[PBEsol] ferberite (iron tungstate) (space group #13), uniaxially strained by -2% along [001]: length of lattice vector a = 4.679 Å, b = 5.694 Å, c-axis lattice parameter = 4.831 Å, mass density = 7.837 g cm⁻³, mean nearest-neighbour distance = 1.892 Å, shortest W nearest-neighbour distance = 1.823 Å [measured: FeWO4 (P2/c): a = 4.742, b = 5.716, c = 4.971 Å (single crystal, 300 K, single-crystal XRD, on the paper's own axes); unstrained FeWO4 (P2/c): density 7.5 g/cm³]